DFT results

formula & symmetry & method & result & measured \\
\hline
Al2Se3 & P21/c & r2SCAN+rVV10 shifted to the HSE06 gap & refractive index at long wavelengths 2.29; electronic permittivity 5.25; refractive index at 589 nm 2.40; birefringence at long wavelengths 0.038; birefringence at 589 nm 0.055; Abbe number 17 & - \\
PS₂F & No. 52 & r2SCAN+rVV10 shifted to the HSE06 gap & refractive index at long wavelengths 2.11; electronic permittivity 4.47; refractive index at 589 nm 2.20; birefringence at long wavelengths 0.650; birefringence at 589 nm 0.767; Abbe number 16 & - \\
YAlO₃ & No. 74 & r2SCAN shifted to the HSE06 gap & refractive index at long wavelengths 1.92; electronic permittivity 3.68; refractive index at 589 nm 1.94; birefringence at long wavelengths 0.055; birefringence at 589 nm 0.058; Abbe number 57 & YAlO3 (Pnma): refractive index = 1.938 (at 589 nm), size of the birefringence = 0.017 (single crystal, at 589 nm); YAlO3 (orthorhombic distorted perovskite (Pbnm), Pnma): electronic permittivity = 3.7 (single crystal, along c, 300 K, spectroscopic ellipsometry) \\
Rb2NbO3F & I4mm & r2SCAN shifted to the HSE06 gap & refractive index at long wavelengths 1.87; electronic permittivity 3.50; refractive index at 589 nm 1.92; birefringence at long wavelengths 0.092; birefringence at 589 nm 0.121; Abbe number 23 & - \\
Na₄Tb₃YSe₈ & No. 166 & r2SCAN+rVV10 shifted to the HSE06 gap & refractive index at long wavelengths 2.37; electronic permittivity 5.63; refractive index at 589 nm 2.53; birefringence at long wavelengths 0.131; birefringence at 589 nm 0.179; onset of direct absorption at 1 per μm 3.52 eV & - \\
LaAl₃O₆ & No. 15 & r2SCAN shifted to the HSE06 gap & refractive index at long wavelengths 1.72; electronic permittivity 2.95; refractive index at 589 nm 1.74; birefringence at long wavelengths 0.065; birefringence at 589 nm 0.066; Abbe number 53 & - \\
Cs₂I₃O₈(IO₃) & No. 173 & r2SCAN shifted to the HSE06 gap & refractive index at long wavelengths 1.95; electronic permittivity 3.79; refractive index at 589 nm 2.00; birefringence at long wavelengths 0.088; birefringence at 589 nm 0.100; Abbe number 23 & - \\
C₁₅H₁₁ClN₄ & No. 2 & r2SCAN+rVV10 shifted to the HSE06 gap & refractive index at long wavelengths 2.03; electronic permittivity 4.11; refractive index at 589 nm 2.24; birefringence at long wavelengths 0.897; birefringence at 589 nm 1.285; onset of direct absorption at 1 per μm 2.84 eV & - \\
Ba2GaSbO & P21/m & r2SCAN+rVV10 shifted to the HSE06 gap & refractive index at long wavelengths 3.20; electronic permittivity 10.2; refractive index at 589 nm 3.54; birefringence at long wavelengths 0.589; birefringence at 589 nm 1.379; onset of direct absorption at 1 per μm 0.70 eV & - \\
C₂₀H₂₈CoN₄O₁₂ & No. 2 & r2SCAN+rVV10 shifted to the HSE06 gap & refractive index at long wavelengths 1.68; electronic permittivity 2.82; refractive index at 589 nm 1.71; birefringence at long wavelengths 0.330; birefringence at 589 nm 0.366; Abbe number 31 & - \\
SrTcN₃ & No. 15 & r2SCAN shifted to the HSE06 gap & refractive index at long wavelengths 2.63; electronic permittivity 6.92; refractive index at 589 nm 2.97; birefringence at long wavelengths 0.178; birefringence at 589 nm 0.328; onset of direct absorption at 1 per μm 2.61 eV & - \\
LaYSe₃ & No. 59 & r2SCAN+rVV10 shifted to the HSE06 gap & refractive index at long wavelengths 2.77; electronic permittivity 7.69; refractive index at 589 nm 3.07; birefringence at long wavelengths 0.058; birefringence at 589 nm 0.033; onset of direct absorption at 1 per μm 1.49 eV & - \\
SbSCl₉ & No. 12 & r2SCAN+rVV10 shifted to the HSE06 gap & refractive index at long wavelengths 1.89; electronic permittivity 3.59; refractive index at 589 nm 1.96; birefringence at long wavelengths 0.129; birefringence at 589 nm 0.151; Abbe number 16 & - \\
CeCmBr₆ & No. 38 & r2SCAN+rVV10 shifted to the HSE06 gap & refractive index at long wavelengths 1.91; electronic permittivity 3.66; refractive index at 589 nm 1.94; birefringence at long wavelengths 0.080; birefringence at 589 nm 0.085; Abbe number 45 & - \\
GeAsP & P21 & r2SCAN+rVV10 shifted to the HSE06 gap & refractive index at long wavelengths 3.45; electronic permittivity 11.9; refractive index at 589 nm 4.26; birefringence at long wavelengths 0.121; birefringence at 589 nm 0.123; onset of direct absorption at 1 per μm 1.92 eV & - \\
Sc₃MoN₄ & No. 13 & r2SCAN shifted to the HSE06 gap & refractive index at long wavelengths 3.92; electronic permittivity 15.3; refractive index at 589 nm 5.21; birefringence at long wavelengths 0.528; birefringence at 589 nm 2.120; onset of direct absorption at 1 per μm 1.72 eV & - \\